AFQMC on cohesion (against r²SCAN+rVV10) run on rhombohedral thallium indium selenide TlInSe2 [No. 166] finished: cohesive energy correction ΔE_coh from AFQMC = -0.06 eV per atom
AFQMC on the volume (with the RPA's size correction) run on tetragonal silver magnesium gallium telluride AgMg2GaTe4 [No. 121] finished: B_AFQMC = 41.2 GPa, AFQMC equilibrium volume = 31.83 Å³ per atom, auxiliary-field quantum Monte Carlo correction to the volume = -1.3 %
r²SCAN+DMFT at 600 K with a fixed double counting, paramagnetic run on Mn6AlGe [P4/mmm] finished: DMFT-calculated electronic gap of the paramagnet = 0.0 eV, largest DMFT instantaneous on-site magnetic moment (z component) = 3.25 μB, largest dynamically screened local magnetic moment along a single axis in the paramagnetic phase (DMFT) = 2.91 μB
r²SCAN run on LiLa2RuO6 [P21/c] finished: enthalpy of formation = -2.73 eV per atom
r²SCAN run on tetragonal AsBeLiO4 [No. 82] finished: shear modulus of elasticity = 51 GPa, E-modulus = 124 GPa
r²SCAN+U+rVV10 run on cobalt bloom (Co3(AsO4)2·8H2O) finished: K0 = 50 GPa
G0W0 with the Bethe-Salpeter equation (from r²SCAN) run on cubic BC4LiN4 [No. 215] (remark: estimated for the indirect exciton, with the direct one at 7.06 eV) finished: calculated optical bandgap at the G0W0/BSE level = 6.94 eV
r²SCAN run on cubic Cl6LiRb2Sb(111) slab [No. 225] finished: surface energy per unit area = 0.15 J m-2
r²SCAN+rVV10 run on CaCuSF [P4/nmm] finished: enthalpy of formation = -2.32 eV per atom
r²SCAN run on hexagonal niobium telluride Nb3Te4 [No. 176] finished: K0 = 62 GPa [lab value: bulk modulus = 70 GPa (synchrotron powder X-ray diffraction in a diamond anvil cell)]
r²SCAN run on tetragonal iron gallium silicide Fe6GaSi [No. 123] finished: enthalpy of formation = -0.14 eV per atom
derived from r²SCAN and from AFQMC on cohesion (with the RPA's size correction) run on tetragonal MgP4Si2Zn [No. 82] finished: cohesive energy per unit volume (AFQMC) = 0.1889 eV/Å³
PBEsol+DMFT at 600 K with a fixed double counting, paramagnetic run on hexagonal intermetallic Zr4Ti3 [No. 174], double counting: fixed, bands: pbesol, kelvin: 600 finished: DMFT-calculated electronic gap of the paramagnet = 0.0 eV, DMFT quasiparticle mass enhancement m*/mb = 1.13, Sommerfeld coefficient γ per formula unit from DMFT = 21.3 mJ/(mol K²), largest dynamically screened local magnetic moment along a single axis in the paramagnetic phase (DMFT) = 0.18 μB, largest DMFT instantaneous on-site magnetic moment (z component) = 1.68 μB
GGA-PBEsol run on hexagonal intermetallic Hf5AgSn3(0001) slab [No. 193] finished: vacuum work function = 3.78 eV
r²SCAN run on orthorhombic sodium calcium vanadium oxide NaCaVO4 [No. 63] finished: volume = 13.8 Å³ per atom [lab value: volume = 13.80 Å³/atom (diffraction)]
r²SCAN+rVV10 run on monoclinic AsI3Pb3 [No. 11] finished: shear modulus of elasticity = 13 GPa, E-modulus = 33 GPa